Simulation summary

KLuSn2O6 [Amm2, #38] by PBE -> ρ 6.602 g/cc, ⟨d_NN⟩ 2.138 Å, length of lattice vector a 8.174 Å, lattice parameter b 5.721 Å, cell length c 5.889 Å, average distance from the Lu site to its 5 nearest neighbors 2.293 Å
Ga3SbAs2 [P3m1, #156] by LDA -> ρ 5.544 g/cc, ⟨d_NN⟩ 2.459 Å, length of lattice vector a 4.078 Å, cell length c 9.998 Å, average distance from the Sb site to its 4 nearest neighbors 2.569 Å
SrZnOTe [Cmcm, #63] by PBEsol -> ρ 5.159 g/cc, ⟨d_NN⟩ 2.156 Å, length of lattice vector a 4.057 Å, lattice parameter b 18.98 Å, cell length c 4.959 Å, average distance from the Zn site to its 3 nearest neighbors 2.258 Å
B2 YMg [Pm-3m] by PBEsol -> ρ 3.552 g/cc, ⟨d_NN⟩ 3.251 Å, length of lattice vector a 3.755 Å, average distance from the Mg site to its 8 nearest neighbors 3.251 Å [lab value: a = 3.81 Å (diffraction)]
WZ AlAs by r²SCAN -> ρ 3.699 g/cc, ⟨d_NN⟩ 2.456 Å, length of lattice vector a 4.005 Å, cell length c 6.588 Å, average distance from the As site to its 4 nearest neighbors 2.458 Å [lab value: AlAs (zincblende, F-43m): density 3.76 g/cm³ (calculated from lattice parameter)]
Sr4As2O [I4/mmm, #139] by PBE -> ρ 4.369 g/cc, ⟨d_NN⟩ 2.758 Å, length of lattice vector a 4.882 Å, cell length c 16.47 Å, average distance from the As site to its 9 nearest neighbors 3.380 Å [lab value: a = 4.831 Å]
Li2BiAsSnS6 [P3, #143] by LDA -> ρ 4.579 g/cc, ⟨d_NN⟩ 2.513 Å, length of lattice vector a 6.420 Å, cell length c 6.186 Å, mean radius of the first coordination shell around the lithium site 2.907 Å
Mo3Ir [Pmm2, #25] by PBEsol -> ρ 13.31 g/cc, ⟨d_NN⟩ 2.706 Å, length of lattice vector a 2.706 Å, lattice parameter b 4.538 Å, cell length c 4.880 Å, average distance from the Mo site to its 12 nearest neighbors 2.768 Å
AlCu [P4/mmm, #123] by PBE -> ρ 5.540 g/cc, ⟨d_NN⟩ 2.627 Å [lab value: AlCu (η, C2/m): density 5.31 g/cm³]
Zn4SSe3 [R3m, #160] by PBEsol -> ρ 5.098 g/cc, ⟨d_NN⟩ 2.393 Å, length of lattice vector a 3.938 Å, cell length c 38.60 Å, average distance from the Zn site to its 4 nearest neighbors 2.413 Å
RuGe [F-43m, #216] by PBEsol -> ρ 7.245 g/cc, ⟨d_NN⟩ 2.347 Å, length of lattice vector a 5.420 Å, minimum nearest-neighbour distance for Ru 2.347 Å
ZrWN2 [P-3m1] by PBEsol -> ρ 11.56 g/cc, ⟨d_NN⟩ 2.208 Å, length of lattice vector a 2.923 Å, cell length c 5.885 Å, average distance from the W site to its 6 nearest neighbors 2.177 Å